Calculated properties

PET-OMat-S (machine-learned potential) gives CaAu4Sn (F-43m) a bulk modulus K of 82 GPa. r²SCAN predicts that ordered Ba₀.₅Sr₀.₅O (No. 123) has a mass per unit volume of 5.505 g/cc, an avg. NN distance rNN of 2.684 angstrom, a cell parameter a of 3.800 angstrom, a unit-cell edge length c of 5.368 angstrom and a mean distance d_avg of the 6 nearest atoms from the Sr site of 2.686 angstrom. r²SCAN predicts that HfNiGe (P4/nmm) (on the lattice of TaNiGe) has an avg. NN distance rNN of 2.466 angstrom and a mean distance d_avg of the 13 nearest atoms from the Hf site of 2.912 angstrom. GGA-PBEsol gives N₃Nb₂Ti (No. 71) (-3% equibiaxial strain in (100)) a V/N of 9.8 A^3/atom. LDA (VWN) gives Cu₄Ga₂HfSc (No. 123) a density of states within about 0.2 eV of the Fermi energy of 0.628 states/eV per atom. HISS predicts that CoGeMn (No. 194) (uniaxial strain ε = -2.25% along [112̄0]) has a net spin moment of 1.50 μB/atom. In the lab, unstrained CoGeMn (Ni2In type, P63/mmc) shows a saturation moment per atom of 0.92 μB. GGA-PBEsol gives H₇K₃Si (No. 127) a harmonic average of the effective mass of holes over crystal directions of 1.857 m₀. r²SCAN predicts that O₄SbV (No. 88) (remark: doubtful: two programs disagree under PBEsol) has an extinction coefficient κ (λ = 589 nm) of 0.719. mBJ predicts that Cu₂MgSSiTe₃ (No. 7) has a CBM effective mass of 0.50 m₀. HSE predicts that Ba₂S₃Zn (No. 62) has a theoretical bandgap energy of 2.94 eV. Experiment gives it a band gap of 3.18 eV (powder, optical absorption spectrum). r²SCAN predicts that AlO₆Sc₂Y (No. 148) has a mass per unit volume of 4.251 g/cc, an avg. NN distance rNN of 1.995 angstrom, a cell parameter a of 5.475 angstrom, a unit-cell edge length c of 13.62 angstrom and a mean distance d_avg of the 6 nearest atoms from the Sc site of 2.155 angstrom. PBE+U gives Eu3Si6N4O9 (P3) a net spin moment of 0.95 μB/atom. LDA predicts that PtTi₅ (No. 65) (uniaxial strain ε = +2% along [010]) has a density of states within about 0.2 eV of the Fermi energy of 1.266 states/eV per atom. GGA-PBEsol gives AsNpTe (No. 129) (uniaxial strain ε = +1% along [001]) a net spin moment of 1.20 μB/atom. PET-OMat-S (machine-learned potential) predicts that Ba₈InN₄ (No. 166) has a bulk modulus K of 16 GPa. r2SCAN+SOC gives C₈H₇SbTe₂ (No. 4) (-0.5% equibiaxial strain in (001)) a theoretical bandgap energy of 0.65 eV. OFR2 gives Co₃IrNi₂Ru₂ (No. 47) ((001) in-plane biaxial strain of +1.5%, no out-of-plane cell relaxation) a net spin moment of 0.82 μB/atom. r²SCAN predicts that FePd₂Zn (No. 139) (parallel spins) has a density of states within about 0.4 eV of the Fermi energy of 0.542 states/eV per atom, a near-EF spin polarization of -66.83 % and a highest spin magnetic moment among all atomic sites of 3.390 μ_B. rev-vdW-DF2 predicts that BrSe₂ (No. 12) has a G_VRH of 10.52 GPa, a modulus of elasticity (Hill average) of 27.12 GPa and a Hill-averaged Poisson ratio of 0.290. SG4 gives Cs2TaOBr5 (I4mm) (at 3 GPa) a theoretical min. direct gap of 1.691 eV. HSE gives Co₃FeSi₂ (No. 8) (Cm configuration, 38% heteroatomic pairs) (remark: doubtful: it includes the strain energy of another functional's geometry) a ΔEf of -0.31 eV per atom. GGA-PBEsol gives AlRuTi (No. 38) a theoretical bandgap energy of 0.00 eV. LDA predicts that CoCuRu₂ (No. 123) has a net spin moment of 0.18 μB/atom. r²SCAN gives CsIO3 (R3m) (-1.6% biaxial strain in the (0001) plane) (remark: doubtful: two programs disagree under PBEsol) an avg. NN distance rNN of 2.091 angstrom, a minimum first-shell distance around O of 1.813 angstrom and a d_max from O to its first coordination shell of 1.813 angstrom.